DFT results

Calculations on MnP-type MoAs ((001) plane strained biaxially by +2%) with MS1 yield a density of states within about 0.2 eV of the Fermi level of 0.544 states/eV per atom.
With sX-LDA, we obtain for M'-YTaO4 a calculated smallest direct gap of 5.776 eV. Experimentally, YTaO4 (C2/c) has an optical gap of 5.0 eV (single crystal, absorption edge from Tauc plots of polarized transmittance).
With DFT-r2SCAN, we obtain for Co2Pd2Cu3 (Imm2, #44) a magnetic moment of 0.63 μB per atom.
Calculations on Hg7Se5Te2 (R3m, #160) with Stillinger-Weber (force field) yield a shear modulus (Hill average) of 16.67 GPa, a Young's modulus (Hill average) of 44.80 GPa, an elastic constant C11 of 70.95 GPa, an elastic constant C12 of 36.59 GPa, an elastic constant C13 of 34.70 GPa and an elastic constant C33 of 76.39 GPa.
With DFT-r2SCAN, we obtain for antiperovskite Ba3SnO a formation energy of -1.64 eV per atom.
With DFT-PBEsol, we obtain for 27H-SiC (P3m1) a volume of 10.3 Å³ per atom. Measurements on SiC (R3m) find a volume of 10.33 Å³/atom (diffraction).
Calculations on Sr2Bi2Se7 (Imma) with DFT-PBEsol yield a density of states within about 0.4 eV of the Fermi level of 0.280 states/eV per atom.
With DFT (LDA), we obtain for HfZrSi2 (P4/mmm) a density of states within about 0.2 eV of the Fermi level of 0.251 states/eV per atom and a mean Fermi velocity of 3.793 10⁵ m/s.
With MACE-MPA-0 (machine-learned potential), we obtain for Sc5Sb4O (Immm) (remark: without LO-TO splitting) a highest zone-center phonon of 260 cm⁻¹.
With DFT-PBEsol, we obtain for Ni9ZnSb2 (I4/mmm, #139) (I4/mmm-type order, 67% pairs of dissimilar atoms) a bulk modulus of 197 GPa.
With PET-MAD-S 1.6+D3(BJ) (machine-learned potential), we obtain for C4H8N2S2 (C2/c, #15) (under 6 GPa pressure) a volume of 7.5 Å³ per atom. In the lab, C4H8N2S2 (C2/c) at ambient pressure shows a volume of 9.57 Å³/atom (273 K, diffraction).
With DFT-r2SCAN, we obtain for TiNi5Cu2 (I4/mmm, #139) (biaxially strained by +1.6% in the (001) plane, cell otherwise fixed) a mean distance to the nearest neighbour of 2.505 Å, a shortest distance from Ti to its first shell of neighbours of 2.521 Å and a longest distance from Ti to its first shell of neighbours of 2.584 Å.